crystal & space group & case & method & remark & result & experimental value \\
\hline
Ga$_2$Ca$_3$Ge$_2$ & No. 71 & (010)-oriented surface, 6.7 Å film & LDA & doubtful & density of states within about 0.2 eV of the Fermi level 0.501 states/eV per atom & - \\
MnAu3Cu4 & Pmma & Fe substituting for Mn, 1 in 4 & BEEF-vdW & doubtful: it includes the strain energy of another functional's geometry & substitution energy 0.6 eV & - \\
ordered Ta$_{1.5}$Nb$_{0.5}$Mo & No. 123 & neutral Nb antisite on the Ta site (NbTa) (8-fold site), 24-atom cell, from the pure elements & HSE06 & doubtful: it includes the strain energy of another functional's geometry & formation energy 0.1 eV & - \\
Ag$_2$ThNa$_2$Se$_4$ & No. 12 & - & SevenNet-0 (machine-learned potential) & - & lowest optical phonon at the zone centre (negative if imaginary) 40.24 cm⁻¹ & - \\
Sc$_2$Te$_3$ & No. 148 & - & SevenNet-l3i5 (machine-learned potential) & - & volume 31 Å³ per atom & Sc2Te3 (Fddd): volume 29.41 Å³/atom (298 K, diffraction) \\
Bi$_2$AuPd$_3$Sb$_6$ & No. 148 & neutral Bi vacancy defect (VBi), 48-atom cell & PBEsol & - & density of states within about 0.4 eV of the Fermi level 0.424 states/eV per atom & - \\
NaO$_{7}$P$_{2}$Y & P2$_{1}$ & zinc atom occupying a sodium lattice site (Zn$_\text{Na}$), 1 in 4 & PBEsol & - & net spin moment of the cell 1 μB; largest spin moment on one atom 0.291 μB & - \\
Cu$_2$Pd$_3$ & No. 123 & - & SevenNet-0 (machine-learned potential) & - & shear modulus (Hill average) 34.97 GPa; Young's modulus (Hill average) 97.74 GPa; elastic constant C11 195.6 GPa; elastic constant C12 135.0 GPa; elastic constant C13 152.8 GPa; elastic constant C33 162.1 GPa & - \\
ZnO & F-43m & Ag substituting for Zn, 1 in 16 & HSE06 & doubtful: it includes the strain energy of another functional's geometry & substitution energy 4.9 eV & - \\
BiAgNi$_6$ & No. 123 & - & r²SCAN & - & density of states within about 0.4 eV of the Fermi level 0.926 states/eV per atom; spin polarisation near the Fermi level -52.01 %; shear modulus (Hill average) 60.16 GPa; Young's modulus (Hill average) 160.5 GPa; elastic constant C11 256.6 GPa; elastic constant C12 90.96 GPa & - \\
Ba2TeH2 & I4/mmm & (101) surface, 12.4 Å film & vdW-DF3-opt2 & doubtful: it includes the strain energy of another functional's geometry & surface energy 0.6 J/m² & - \\
Cu$_2$Y$_2$Mg & No. 127 & neutral native Y interstitial ($\mathrm{Y_{i}}$), 30-atom cell, from the pure elements & LDA & doubtful: it includes the strain energy of another functional's geometry & formation energy 1.7 eV & - \\
Ni$_2$B & No. 140 & Cl substituting for B (ClB), 1 in 8 & r²SCAN+SOC & doubtful: it includes the strain energy of another functional's geometry & substitution energy 4.2 eV & - \\
Au$_4$AgBa$_2$Sb$_3$ & No. 21 & Pt substituting for Au (PtAu) (site 3 of 3), 1 in 12 & WC & - & density of states within about 0.4 eV of the Fermi level 0.307 states/eV per atom & - \\
V$_2$CaSr$_2$O$_7$ & No. 38 & - & PBEsol & - & volume 12 Å³ per atom & - \\
ZrSnTeS3 & - & sheet & LDA & doubtful: the cell and its end members may not have kept one structure & energy of mixing from ZrSnTe4 and ZrSnS4 as such sheets -13.60 meV/atom & - \\